Computed values

tetragonal CdHgSe2 in P-4m2, tetragonal, +1% biaxial strain in the (001) plane | GGA-PBEsol | lowest ω_opt(Γ) (< 0 if imaginary): 27.35 1/cm
ideal beta-cristobalite GeO2 | GGA-PBEsol | low-frequency dielectric constant: 5.8; vs observed: GeO2 (phase not stated): static permittivity = 7.44 (in the basal plane, 298 K, infrared)
cubic Ge2In2O7 in Fd-3m, cubic | HSE06@PBE | computed smallest valence-to-conduction band gap at the same k-point: 2.733 eV; vs observed: Ge2In2O7 (C2/m): band gap = 4.43 eV
tetragonal AgAl2Co in P4/mmm, tetragonal, -1% uniaxial strain along [001] | GGA-PBEsol | computed band gap Eg: 0.00 eV
LaAgCu in P-6m2, +0.75% shear strain between [1-100] and [11-20] | GGA-PBE | density of states within about 0.2 eV of the Fermi energy: 0.717 states/eV per atom | average vF: 4.774 10⁵ m/s | E(ε) − E(0): 0.010 meV per atom | τ: 0.052 GPa
monoclinic Al8RbY in C2/m, monoclinic | PET-OMAD-S (machine-learned potential) | mean atomic volume: 21.3 Å³ per atom
rock-salt SeSn in Fm-3m, cubic | AM05 | bulk modulus K: 54 GPa; vs observed: SeSn (alpha-SeSn, GeS type, orthorhombic Pnma): bulk modulus = 31.1 GPa (synchrotron powder XRD in DAC)
orthorhombic Si4TaV2W in Pmmm, orthorhombic, at 4 GPa | GGA-PBEsol | density of states within about 0.2 eV of the Fermi energy: 0.626 states/eV per atom
MoO3, freestanding sheet | r²SCAN | VBM depth below vacuum: 8.90 eV
YScInN3 in Imm2 | WC | mh* (harmonic average over directions): 0.616 m₀
CsCl-type RuZr, at 20 GPa | RPBE | mean atomic volume: 16.2 Å³ per atom; vs observed: RuZr (Pm-3m) at ambient pressure: volume = 17.16 Å³/atom (diffraction)
wurtzite AlAs in P63mc, hexagonal, on the lattice of GaAs | r²SCAN (remark: without LO-TO splitting) | highest phonon wavenumber at q = 0 (without LO–TO splitting): 370 1/cm; vs observed: unstrained AlAs (zinc blende, F-43m): highest zone-centre phonon = 363 cm⁻¹ (Raman)
SnWS3Se in P3m1 | PBE+D3(BJ) | mean atomic volume: 20.1 Å³ per atom
monoclinic Ca3CoGe2O8 in C2/c, monoclinic | r²SCAN | magnetic moment per atom: 0.00 μB/atom
Al2PAs in Cm, on the lattice of Ga2PAs | r²SCAN | computed band gap Eg: 1.82 eV
Mg3ZnS4 in P-6m2 | GGA-PBEsol | lattice constant a: 4.220 Å | unit-cell parameter c: 10.57 Å | ρ: 2.713 g/cc | average distance from each atom to its closest neighbor: 2.437 Å